Computed values

neodymium triformate [R3m]
functional: r2SCAN+rVV10
remark: 4f levels left out
calculated band gap: 4.67 eV

Be2Sn2As3P [C2]
functional: G0W0 with spin-orbit coupling
calculated band gap: 1.49 eV

pyrochlore yttrium zirconate
functional: HSE06
calculated band gap: 4.39 eV

cesium molybdenum nitride Cs3Mo2N5 [I41]
functional: HSE06
calculated band gap: 2.48 eV

Ge3As2Se6 [R-3m]
functional: vdW-DF-cx
calculated band gap: 0.30 eV

yttrium aluminum molybdenum oxide Y24Al7MoO48 [P1]
functional: HSE06
calculated band gap: 2.30 eV

indium metaphosphate [Cc]
functional: HSE06
calculated band gap: 6.64 eV
experimental value: InP3O9 (phase not stated): band gap = 5.6 eV

monazite-type lanthanum orthovanadate
functional: an optimally tuned hybrid with spin-orbit coupling
calculated band gap: 5.71 eV
experimental value: optical gap = 3.4 eV (roughly, from a Tauc plot that assumes an indirect gap, at room temperature, by diffuse reflectance, on a polycrystal)

copper magnesium gallium selenide CuMg2GaSe4 [I-4]
functional: HSE06
calculated band gap: 2.21 eV

potassium strontium tin telluride K2SrSnTe4 [P21212]
functional: HSE06
calculated band gap: 1.58 eV

Nb2PtTe6 [C2/m]
functional: r2SCAN+rVV10
calculated band gap: 0.00 eV

silicon monotelluride [R3m]
functional: HSE06
calculated band gap: 0.16 eV
experimental value: SiTe (amorphous): optical gap = 1.24 eV (mobility edge to mobility edge transition, pump-probe reflectivity)

Cs2ZnTe2 [Ibam]
functional: r2SCAN+rVV10
calculated band gap: 2.60 eV

ordered BaHf0.0625Zr0.75Ti0.1875O3 [I4mm]
functional: r2SCANh
calculated band gap: 4.02 eV

CdGa4Sb4Se [Imm2]
functional: HSE06
calculated band gap: 0.73 eV

iron titanium oxide Fe11Ti5O24 [P1]
functional: HSE06
calculated band gap: 1.26 eV